First-principles data

Q: What does GGA-PBEsol give for Lu (P63/mmc)?
A: The resistivity ρ at 300 K is 37.9 μΩ cm.
Experiment gives it a resistivity of 59 μΩ cm (298 K).

Q: What does GGA-PBEsol give for alpha-CaF$_2$ (-1.5% equibiaxial strain in (001), other strain components zero)?
A: The hole effective mass m$_h$* harmonically averaged over directions is 1.833 mₑ, the E(ε) − E(0) is 5.137 meV atom⁻¹ and the half-trace of the in-plane stress tensor (compression negative) is -3.441 GPa.

Q: What does GGA-PBEsol give for InAlN$_2$ (R3m)?
A: The c$_{13}$ is 89.17 GPa, the c$_{33}$ is 344.9 GPa, the c$_{44}$ is 61.19 GPa, the Voigt-Reuss-Hill Poisson ratio ν$_{VRH}$ is 0.300, the empirically predicted hardness H$_V$ is 11.29 GPa and the longitudinal wave velocity of the polycrystalline aggregate is 6.912 km s⁻¹.

Q: What does r²SCAN give for TaNbMo (I4mm) (on the lattice of TaWMo)?
A: The resistivity ρ at 300 K is 9.3 μΩ cm.

Q: What does GGA-PBEsol give for half-Heusler ScNiBi (F$\bar{4}$3m)?
A: The Voigt–Reuss–Hill shear modulus is 60.06 GPa, the isotropic Young's modulus in the Voigt–Reuss–Hill (VRH) scheme is 150.4 GPa, the c$_{11}$ is 189.2 GPa, the c$_{12}$ is 57.17 GPa, the c$_{44}$ is 56.38 GPa and the max. Γ phonon freq. (computed cell) is 230.2 cm-1.

Task: estimate the MACE-MPA-0 (machine-learned potential) result for CuAl$_5$ (P2/m).
Answer: K$_0$ 85 GPa

Q: What does HSE give for antifluorite Rb2Se (Fm-3m) (at 1 GPa)?
A: The calculated energy gap is 2.89 eV.

Q: What does HSE give for half-Heusler LiMgAs?
A: The calculated direct band gap is 2.509 eV.

Task: estimate the GGA-PBEsol result for Rb$_4$BrF$_3$ (Pm$\bar{3}$m).
Answer: density ρ 3.488 g/cm3, ⟨d$_{NN}$⟩ 3.054 Å, unit cell dimension a 6.109 Å, average distance between F and its 6 nearest neighbours 3.054 Å and average distance between Br and its 6 nearest neighbours 3.054 Å

Task: estimate the GGA-PBEsol result for Li$_2$AlZn (Pmma) (SL with (m, n) = (2, 2)).
Answer: volume per atom 14.6 Å³/atom

Q: What does GGA-PBEsol give for delafossite CuInO$_2$ (R$\bar{3}$m) (at 6 GPa)?
A: The c$_{33}$ is 398.0 GPa, the c$_{44}$ is 12.34 GPa and the Voigt-Reuss-Hill Poisson ratio ν$_{VRH}$ is 0.403.

Task: estimate the WC result for zinc-blende BP (F-43m) (-3% biaxial strain in the (111) plane).
Answer: calculated energy gap 0.84 eV
As measured, unstrained BP (adamantine, F-43m) has a band gap of 2.0 eV (300 K).

Q: What does GGA-PBEsol give for TiAgCuAl (P4mm) (remark: without LO-TO splitting)?
A: The highest Γ-point phonon frequency is 309 cm-1.

Task: estimate the SCAN result for SnSi$_3$ (P$\bar{4}$m2) ((001) plane strained biaxially by +1.5%).
Answer: volume per atom 23.6 Å³/atom

Task: estimate the PET-OMat-S (machine-learned potential) result for 2H-AlAuO$_2$ (P6$_3$/mmc).
Answer: average lattice thermal conductivity at 300 K 33.36 W/m·K, in-plane (⊥ c) lattice thermal conductivity at 300 K 34.39 W/m·K, lattice thermal conductivity in the c direction at 300 K 31.29 W/m·K and isotopically pure lattice thermal conductivity κ$_{pure}$ at 300 K, averaged over x, y and z 33.38 W/m·K

Task: estimate the PET-OMAD-S (machine-learned potential) result for B2 CoAl (Pm-3m) (at 6 GPa) (remark: without LO-TO splitting).
Answer: highest Γ-point phonon frequency 356 cm-1

Task: estimate the RPBE result for Ta$_2$VN$_3$ (P$\bar{6}$m2) (remark: doubtful).
Answer: DOS within ~0.2 eV of E$_F$ 0.070 states/eV per atom

Task: estimate the GGA-PBEsol result for BGaAs$_2$ (P$\bar{4}$m2).
Answer: c$_{33}$ 180.4 GPa, c$_{44}$ 80.46 GPa, Voigt-Reuss-Hill Poisson ratio ν$_{VRH}$ 0.217, empirically predicted hardness H$_V$ 10.14 GPa, longitudinal wave velocity of the polycrystalline aggregate 5.887 km s⁻¹ and polycrystalline transverse sound velocity 3.538 km s⁻¹

Task: estimate the MS2 result for B$_2$NP (P$\bar{4}$m2) ((001) plane strained biaxially by -1.5%).
Answer: average electron effective mass 0.46 mₑ

Task: estimate the EAM (force field) result for CuAl (P6$_3$/mmc) (remark: doubtful: it relaxed to a cell whose proportions differ from the given one's by over 8%).
Answer: volume per atom 14.4 Å³/atom
When CuAl (C2/m) is measured, the volume is 14.03 Å³/atom (diffraction).

Q: What does GGA-PBEsol give for AlBN$_2$ (P3m1) (uniaxial strain ε = -0.75% along [1$\bar{1}$00])?
A: The volume per atom is 8.2 Å³/atom.

Task: estimate the GGA-PBEsol result for Ag3Rh (P-6m2) (on the lattice of Ru3Rh) (remark: doubtful).
Answer: net magnetic moment μ 0.05 μ_B/atom

Task: estimate the WC result for anti-NiAs-type NbN ((0001) plane strained biaxially by +2%).
Answer: DOS within ~0.2 eV of E$_F$ 0.236 states/eV per atom and average electron speed at the Fermi level 4.768 10⁵ m/s

Task: estimate the GW (G₀W₀@PBE) result for BN (P$\bar{6}$m2) (-3% equibiaxial strain in (0001), other strain components zero).
Answer: calculated energy gap 6.20 eV
When unstrained BN (P-6m2) is measured, the optical gap is 6.04 eV (deep-UV cryogenic micro-photoluminescence of the exciton).